We ran rVV10 on 3R-MoSe2 (remark: without LO-TO splitting) and found that its top optical phonon is 327 cm⁻¹. In experiments on MoSe2 (2H, P63/mmc), the highest zone-centre phonon is 353 cm⁻¹ (few layers, film, 2 layers, 300 K, confocal Raman).
When AgMgSbO4 [I-4] is calculated with HISS, the calculated band gap is 3.66 eV.
We ran rVV10 on hexagonal Sb2Te (-1.6% uniaxial strain parallel to [1-100]) (remark: without LO-TO splitting) and found that its top optical phonon is 164 cm⁻¹. Measurements on Sb2Te (P-3m1) find a highest zone-centre phonon of 162 cm⁻¹ (film, Raman at room temperature).
When BaSrCa2O2Te2 [P3m1] is calculated with HSE06, the density is 4.159 g/cm³, the mean distance to the nearest neighbour is 2.480 Å, the lattice constant a is 4.422 Å, the lattice constant c is 13.96 Å and the mean distance from the Te site to its 3 nearest neighbours is 2.998 Å.
When Cu3Cd [Pm-3m] (at the lattice parameters of Au3Cd) is calculated with HSE06 (remark: doubtful), the mean Fermi velocity is 11.65 10⁵ m/s.
We ran LDA on HfZrTiSe4S2 [Cm] (remark: doubtful: it includes the strain energy of another functional's geometry) and found that its energy of mixing from HfZrTiS6 and HfZrTiSe6 in the Cm structure is -5.135 meV/atom.
We ran PBEsol on Li3NbS4 [P-43m] and found that its energy of formation is -1.13 eV per atom.
We ran MACE-MPA-0 (machine-learned potential) on TaNbVW [F-43m] and found that its longitudinal speed of sound in a polycrystal is 4.674 km/s, its transverse speed of sound in a polycrystal is 1.883 km/s and its elastic Debye temperature is 249.5 K.